As measured, Pt (Fm-3m) has a volume of 15.09 Å³/atom (diffraction). According to PBEsol, bcc Pt has a volume of 15.2 Å3/atom. At the HSE06 level, AgCu₂In₅ (#8) shows a volume of 20.9 Å3/atom.